First-principles data

ordered AlSe<sub>0.5</sub>S<sub>0.5</sub> in #186 by PBE+D4 -> volume 22.9 Å³ per atom
ordered GaP<sub>0.25</sub>As<sub>0.75</sub> in #160, -0.5% biaxial strain in the (0001) plane by PET-OMat-S (machine-learned potential) -> volume 22.9 Å³ per atom
Cs<sub>2</sub>LiScCl<sub>6</sub> in #166 by r2SCAN -> volume 27.7 Å³ per atom [measured: volume = 27.66 Å³/atom (diffraction)]
Zr4WSi5 in R-3m, at 6 GPa by PBEsol -> volume 17.5 Å³ per atom
PtS2 in P-3m1, -1.5% uniaxial strain along [11-20] by r2SCAN+rVV10 (remark: doubtful: it relaxed to a cell whose proportions differ from the given one's by over 8%) -> volume 18.7 Å³ per atom [measured: unstrained PtS2 (P-3m1): volume = 18.26 Å³/atom (diffraction)]
rock-salt tin(II) sulfide in #225 by r2SCAN -> volume 24.5 Å³ per atom [measured: volume = 24.39 Å³/atom (diffraction)]
Li2MgPb in P63/mmc, +1.2% biaxial strain in the (10-10) plane by SevenNet-0 (machine-learned potential) -> volume 22.9 Å³ per atom [measured: unstrained Li2MgPb (Fm-3m): volume = 19.49 Å³/atom (diffraction)]
Ti2CN in P4/mmm by PET-MAD-S 1.6 (machine-learned potential) -> volume 9.9 Å³ per atom
SRO in #63, at 10 GPa by PET-OMAD-S (machine-learned potential) -> volume 11.2 Å³ per atom [measured: SrRuO3 (Pnma) at ambient pressure: volume = 12.08 Å³/atom (diffraction)]
ordered GaSb<sub>0.5</sub>As<sub>0.5</sub> in #156, +1% biaxial strain in the (0001) plane by PET-MAD-S 1.6 (machine-learned potential) -> volume 26.2 Å³ per atom
WMo<sub>2</sub> in #164, +1.5% uniaxial strain along [0001] by PBEsol -> volume 15.6 Å³ per atom
orthorhombic calcium chloride in #58 by PBEsol -> volume 27.4 Å³ per atom [measured: volume = 28.09 Å³/atom (diffraction)]
CuBiO<sub>2</sub> in #99, at 2 GPa by PBEsol -> volume 13.6 Å³ per atom
ordered NiGa<sub>0.5</sub>Al<sub>0.5</sub> in #123 by LDA -> volume 11.4 Å³ per atom
ordered MoS<sub>0.25</sub>Se<sub>0.75</sub>Te in #156, -1.6% biaxial strain in the (0001) plane by PBE+D3(BJ) -> volume 20.9 Å³ per atom
CLYC (cesium lithium yttrium chloride), at 6 GPa by PET-OMat-S+D3(BJ) (machine-learned potential) -> volume 24.0 Å³ per atom [measured: Cs2LiYCl6 (Fm-3m) at ambient pressure: volume = 28.82 Å³/atom (diffraction)]